optB88-vdW run on ordered In0.5Ga0.5Se (space group P3m1, #156), (0001) in-plane biaxial strain of +0.75% finished: computed bandgap energy = 0.38 eV
r²SCAN run on Ta2Ag (space group Cmmm, #65), lattice parameters set to Mo2Ag values finished: computed bandgap energy = 0.00 eV
PBE run on Al3As2Sb (space group P3m1, #156), lattice parameters set to Ga3As2Sb values finished: computed bandgap energy = 0.75 eV
r²SCAN run on Al3AsSb2 (space group Imm2, #44) finished: computed bandgap energy = 1.33 eV
HSE06@PBE run on ordered W0.5Mo0.5S2 (space group P-6m2, #187), (0001) in-plane biaxial strain of +1.2% finished: computed bandgap energy = 1.27 eV; vs experiment: unstrained W0.5Mo0.5S2 (alloy, P63/mmc): band gap = 1.4 eV (photoluminescence at ambient conditions)
r²SCAN+D3(BJ) run on Mg6ZnO7 (space group C2/m, #12), +1% biaxial strain parallel to (100), zero out-of-plane strain finished: computed bandgap energy = 4.37 eV
GW (G₀W₀@PBEsol) run on rock-salt PbTe (space group Fm-3m), +2% biaxial strain in the (001) plane, other dimensions held finished: computed bandgap energy = 1.10 eV; vs experiment: unstrained PbTe (rock salt, Fm-3m): band gap = 0.19 eV (4 K, earlier experiment)
PBE run on LaLuAl2O6 (space group I-42m, #121), (001) in-plane biaxial strain of +1% finished: computed bandgap energy = 3.97 eV
WC run on ordered Hf0.5Zr0.5O2 (space group P-4m2, #115) finished: computed bandgap energy = 4.20 eV
B3LYP run on SnPb3Se3Te (space group Pm, #6) (remark: doubtful: the step to a band edge, which was taken from another method's bands, may not hold here) finished: computed bandgap energy = 0.95 eV
WC run on Sr2TiNbO6 (space group P4/mmm, #123), (001) in-plane biaxial strain of +1.5% finished: computed bandgap energy = 0.00 eV
r²SCAN+rVV10 run on Ca2Pb3Sn3 (space group P-4m2) finished: computed bandgap energy = 0.00 eV
GW (G₀W₀@PBE) run on ordered Si0.5Ge0.5 (space group P3m1, #156), at p = 3 GPa finished: computed bandgap energy = 0.73 eV; vs experiment: Si0.5Ge0.5 (alloy, amorphous): optical gap = 1.45 eV (film, hydrogenated a-Si,Ge:H, about 50 at.% Ge, glow discharge, Tauc plot)
LAK run on Ba2NiMoO6 (space group Fm-3m, #225), lattice parameters set to Sr2NiMoO6 values finished: computed bandgap energy = 1.83 eV
HSE06 run on Sr2ZrSnO6 (space group I4/m, #87), (110) in-plane biaxial strain of +2% finished: computed bandgap energy = 5.65 eV
LDA run on CdPb6Se2Te5 (space group R3m, #160), lattice parameters set to CdHg6Se2Te5 values finished: computed bandgap energy = 0.00 eV
HSE06@PBE run on BaPbN2C2S2Cl2 (space group Pm, #6), uniaxial strain ε = -2.4% along [010] finished: computed bandgap energy = 3.84 eV
r²SCAN+rVV10 run on BeLa2Sb2Te (space group P-6m2, #187) finished: computed bandgap energy = 0.84 eV
PBEsol run on ScYAlN3 (space group I4mm) finished: computed bandgap energy = 0.36 eV
PBE0@PBE run on SnCO4 (space group I-4), -2.4% biaxial strain in the (001) plane finished: computed bandgap energy = 5.09 eV
B3LYP run on brannerite-type ZnV2O6 (space group C2/m), -3.6% uniaxial strain along [010] finished: computed bandgap energy = 4.12 eV; vs experiment: unstrained ZnV2O6 (C2/m): band gap = 2.09 eV (powder, diffuse reflectance)
r²SCAN run on Sr2HfSnO6 (space group I4/m) finished: computed bandgap energy = 4.96 eV
LDA run on In2GaAlO6 (space group R3, #146), (0001) in-plane biaxial strain of +2.4% finished: computed bandgap energy = 1.55 eV
HSE06@PBE run on Bi2Al4O9 (space group Pbam, #55) finished: computed bandgap energy = 3.99 eV